Compound, Space group, System, measured, Method, Remark, Calculated VBM–CBM gap [eV]
NiBi₂F₈, C2/m, "two-dimensional structure, 1L nanosheet", -, rVV10, not the ground state, 1.3
Sr2VN3, C2/c, -, -, rMS-RPBEl, -, 1.8
PtAu₃(110) surface, Pmmm, 11.6 Å thick, -, r2SCAN+SOC, -, 0.0
Pd5Sn, Cmmm, -, -, GGA-PBEsol, -, 0.0
Li₄BaBi₂(112̄0) surface, R3̄m, 12.1 Å thick, -, HSE, -, 1.1
CrSeBr, P3m1, "two-dimensional structure, 2 monolayers", -, HSEsol, -, 1.8
RbAlSbH, R3m, -, -, TASK, -, 2.9
ZnSe, R3m, -, "ZnSe (F-43m): band gap = 2.67 eV (300 K, direct)", HSE, -, 2.4
Zr₃Pd₄Sb₂As₂, I4̄2m, -, -, r²SCAN, -, 0.5
La3Rh4Ga2, C2/m, "(010) surface, 4.2 Å film", -, GGA-PBEsol, -, 0.0
IrNiO₄, -, "(010)-oriented film, thickness ≈ 12 Å, indexed as {110} in the underlying tetragonal cell", -, r²SCAN, -, 0.0
Ba₃Cu₄Sb₄, C2/m, -, -, HISS, -, 0.0
Sr₃EuMg₄Bi₈, Amm2, -, -, HSE, -, 0.0
orthorhombic perovskite YInO₃(001) surface, -, 10.9 Å thick, "bulk YInO3 (P63cm): band gap = 3.8 eV (powder, diffuse reflectance edge)", HISS, -, 4.1
BAl₄PSb₄, Cm, -, -, MVS, -, 0.3
ordered W₀.₅Mo₀.₅Ge, -, "(112̄0)-oriented film, ~10 Å thick, outermost Ge replaced by Si", -, GGA-PBEsol, -, 0.0